Formula; Symmetry; Case; Functional; Result; measured
L10 CoPd; -; -; DFT-PBEsol; "density of states within about 0.2 eV of the Fermi level 1.220 states/eV per atom; mean Fermi velocity 3.223 10⁵ m/s; spin polarisation near the Fermi level -75.93 %; largest spin moment on one atom 1.891 μB"; CoPd (alloy, Fm-3m): ordered moment = 2 μB (for Co, neutron diffuse scattering)
Mo2RuCoSi2; Pmmm; (001) in-plane biaxial strain of +2.4%, no out-of-plane cell relaxation; DFT-PBE; "density of states within about 0.2 eV of the Fermi level 0.699 states/eV per atom; energy relative to the unstrained cell 23.16 meV/atom; mean in-plane stress, positive in tension 9.416 GPa"; -